With DSH, we obtain for hexagonal Mo1 S4 W1 (P-6m2) (P-6m2-ordered, unlike-pair fraction 0%) a calculated E_g of 1.6 eV. In the lab, Mo1 S4 W1 (alloy, P63/mmc) shows a band gap of 1.4 eV (photoluminescence at ambient conditions). With M11-L, we obtain for tetragonal Ir2 Si3 Zr1 (I4/mmm) a calculated E_g of 0.0 eV. Calculations on monoclinic O3 Pb1 Sn1 (C2/m) (ε_biax = +1.5% in the (001) plane) with revPBE0 (remark: doubtful: the k-points may have missed a band edge, or a crossing of bands) yield a calculated E_g of 3.8 eV. Experimentally, unstrained O3 Pb1 Sn1 (Fd-3m) has a band gap of 2.8 eV (powder, UV-vis diffuse reflectance). Calculations on 2H-ScCuO2 (P63/mmc) (+1.5% uniaxial strain along [0001]) with HLE17 yield a calculated E_g of 2.9 eV. Experimentally, unstrained ScCuO2 (phase not stated) has a band gap of 3.5 eV.